First-principles data

According to r²SCAN+U+rVV10, nickel gold fluoride (NiAu<sub>2</sub>F<sub>8</sub>) [C2, no. 5] has a net moment of 0.00 μB per atom.
According to r²SCAN+U, lithium cobalt bromide (Li<sub>2</sub>CoBr<sub>4</sub>) [P2/m, no. 10] has a net moment of 0.00 μB per atom.
According to r²SCAN+rVV10, rubidium mercury uranium sulfide (Rb<sub>2</sub>HgU<sub>3</sub>S<sub>8</sub>) [Cm, no. 8] has a net moment of 0.29 μB per atom.
At the r²SCAN level, silver copper fluoride (AgCuF<sub>3</sub>) [P-1, no. 2] shows a net moment of 0.00 μB per atom.
According to r²SCAN, lutetium magnesium chromium sulfide (LuMg<sub>2</sub>Cr<sub>3</sub>S<sub>8</sub>) [R-3m, no. 166] has a net moment of 0.00 μB per atom.
According to r²SCAN+U, rodolicoite (FePO<sub>4</sub>) has a net moment of 0.00 μB per atom.
When FeBiO3 (perovskite) is measured, the saturation moment per atom is 0.01 μB (in a saturating field, 5 K, weak ferromagnetism of canted antiferromagnet, epitaxial film, SQUID magnetometry). At the r²SCAN+U level, β-FeBiO<sub>3</sub> [Pnma, no. 62] shows a net moment of 0.00 μB per atom.
At the r²SCAN level, La4Au3Sn [Pmm2] shows a net moment of 0.04 μB per atom.
As measured, SrFe0.5Co0.5O3 (alloy, Pm-3m) has a saturation moment per atom of 0.6 μB. According to r²SCAN+U, strontium cobalt iron oxide (Sr<sub>2</sub>CoFeO<sub>6</sub>) [I4/mmm, no. 139] has a net moment of 0.70 μB per atom.
At the r²SCAN+U level, sodium lithium cobalt fluoride (NaLi<sub>2</sub>CoF<sub>6</sub>) [P1, no. 1] shows a net moment of 0.00 μB per atom.
At the r²SCAN level, sodium ruthenium nitride (Na<sub>4</sub>RuN<sub>3</sub>) [Cc, no. 9] shows a net moment of 0.00 μB per atom.
At the r²SCAN level, Fe4Co [I4/mmm] shows a net moment of 2.48 μB per atom.
At the r²SCAN level, europium platinum germanide (EuPtGe) [P2<sub>1</sub>3, no. 198] shows a net moment of 2.32 μB per atom.
According to r²SCAN, Y<sub>3</sub>CoNi intermetallic [C2/m, no. 12] has a net moment of 0.00 μB per atom.
At the r²SCAN level, V<sub>2</sub>Pt<sub>9</sub>Au intermetallic [P4/mmm, no. 123] shows a net moment of 0.00 μB per atom.
Measurements on CaIrO3 (Cmcm) find a saturation moment per atom of 0.008 μB (polycrystal, 5 K, SQUID magnetometry). According to r²SCAN, calcium iridium oxide (CaIrO<sub>3</sub>) [R-3c, no. 167] has a net moment of 0.20 μB per atom.